LaSF [P4/nmm], substitutional bromine impurity at the fluorine site, 6.25% Br by DFT-HSE06 -> computed largest energy gap near the Fermi level 2.293 eV, computed gap between the highest occupied and lowest unoccupied levels 2.293 eV [experiment: undoped LaSF (P4/nmm): optical gap = 2.8 eV (at an unstated temperature)]
ordered Ga0.5Al1.5BP3 [C2], substitutional selenium impurity at the phosphorus site (next to 2 Al and 2 B), 1 in 18 by DFT-PBEsol -> computed largest energy gap near the Fermi level 0.535 eV, computed gap between the highest occupied and lowest unoccupied levels 0.000 eV
CuGaW2O8 [C2/c], neutral oxygen vacancy (next to 1 Ga and 1 W), 48-atom cell by DFT-PBEsol -> computed largest energy gap near the Fermi level 0.557 eV, computed gap between the highest occupied and lowest unoccupied levels 0.557 eV
BaLa2S4 [Cmcm] by DFT-HSE06 -> computed largest energy gap near the Fermi level 2.473 eV, computed gap between the highest occupied and lowest unoccupied levels 2.473 eV
ilmenite-type ZnSiO3, substitutional chromium impurity at the silicon site, 1 in 8 by DFT-HSE06 (remark: doubtful) -> computed largest energy gap near the Fermi level 2.338 eV
Li4Sr3Si2N6 [C2/m] by PBEsol+D3 -> computed largest energy gap near the Fermi level 1.973 eV, computed gap between the highest occupied and lowest unoccupied levels 1.973 eV
La2Zr2O7 [Fd-3m], substitutional selenium impurity at the oxygen site (next to 4 La), 1 in 28 by DFT-HSE06 -> computed largest energy gap near the Fermi level 5.252 eV, computed gap between the highest occupied and lowest unoccupied levels 5.252 eV
reidite (ZrSiO4) by DFT-HSE06 -> computed largest energy gap near the Fermi level 6.036 eV, computed gap between the highest occupied and lowest unoccupied levels 6.036 eV [experiment: ZrSiO4 (body-centred tetragonal, I41/amd): band gap = 6.5 eV (approximate)]
LiFePO4 [Cmcm] by DFT-HSE06 (remark: doubtful) -> computed largest energy gap near the Fermi level 3.279 eV
K2ScTlBr6 [R3], neutral potassium vacancy (site 2 of 2), 30-atom cell by DFT-HSE06 -> computed largest energy gap near the Fermi level 3.236 eV, computed gap between the highest occupied and lowest unoccupied levels 0.671 eV, net μ_spin per cell 1 μB, largest local spin magnetic moment μ_spin 0.257 μB
Sr4PBiO [I4mm] by B1WC -> computed largest energy gap near the Fermi level 1.706 eV, computed gap between the highest occupied and lowest unoccupied levels 1.706 eV
PbZrO3 [Imma], substitutional niobium impurity at the zirconium site, 1 in 6 by GAM -> computed largest energy gap near the Fermi level 2.314 eV, computed gap between the highest occupied and lowest unoccupied levels 0.000 eV
AuCuF6 [R-3] by r2SCAN0 -> computed largest energy gap near the Fermi level 0.950 eV, computed gap between the highest occupied and lowest unoccupied levels 0.950 eV
MgCO3 [P321] by DFT-HSE06 -> computed largest energy gap near the Fermi level 6.973 eV, computed gap between the highest occupied and lowest unoccupied levels 6.973 eV
Ni2SiO4 [Fd-3m], N substituting for O, 1 in 16 by r2SCANh (remark: doubtful: the run may have ended in a false, metastable or unconverged electronic or spin state) -> computed largest energy gap near the Fermi level 2.116 eV, computed gap between the highest occupied and lowest unoccupied levels 0.000 eV
Bi3InSe6 [Cm], substitutional silicon impurity at the bismuth site (site 1 of 3), 1 in 9 by DD-RSH-CAM -> computed largest energy gap near the Fermi level 0.376 eV, computed gap between the highest occupied and lowest unoccupied levels 0.376 eV, net μ_spin per cell 1 μB, largest local spin magnetic moment μ_spin 0.241 μB [experiment: Bi1.5In0.5Se3 (alloy, R-3m): band gap = 0.6 eV (film, optical)]
sodalite-type Mg4P6N12S, substitutional silver impurity at the magnesium site, 25% Ag by DFT-HSE06 -> computed largest energy gap near the Fermi level 5.070 eV, computed gap between the highest occupied and lowest unoccupied levels 0.000 eV, net μ_spin per cell 1 μB, largest local spin magnetic moment μ_spin 0.247 μB
MgCu2F8 [I422], substitutional gold impurity at the copper site, 1 in 8 by DFT-HSE06 -> computed largest energy gap near the Fermi level 2.668 eV, computed gap between the highest occupied and lowest unoccupied levels 2.668 eV
CdHg3ZnTe5 [C2], Al substituting for Hg (site 2 of 3), 1 in 9 by DFT-r2SCAN -> computed largest energy gap near the Fermi level 0.284 eV, computed gap between the highest occupied and lowest unoccupied levels 0.000 eV
LiBrF4 [I-4] by RS-DDH -> computed largest energy gap near the Fermi level 7.674 eV, computed gap between the highest occupied and lowest unoccupied levels 7.674 eV
La2YScO6 [R3], substitutional titanium impurity at the lanthanum site (site 2 of 2), 1 in 6 by DFT-HSE06 (remark: doubtful: the cell isn't fully relaxed) -> computed largest energy gap near the Fermi level 2.949 eV, computed gap between the highest occupied and lowest unoccupied levels 2.949 eV, net μ_spin per cell 1 μB, largest local spin magnetic moment μ_spin 0.837 μB
RbAgPtF6 [P312], substitutional oxygen impurity at the fluorine site, 16.7% O by DD-r2SCANH (remark: doubtful) -> computed largest energy gap near the Fermi level 5.578 eV
InGa5S6 [P3m1], substitutional aluminum impurity at the indium site, 1 in 4 by DD-RSH-CAM -> computed largest energy gap near the Fermi level 2.471 eV, computed gap between the highest occupied and lowest unoccupied levels 2.471 eV
SrCa2N2 [P-3m1], substitutional silicon impurity at the nitrogen site, 1 in 12 by DFT-PBEsol -> computed largest energy gap near the Fermi level 0.898 eV, computed gap between the highest occupied and lowest unoccupied levels 0.000 eV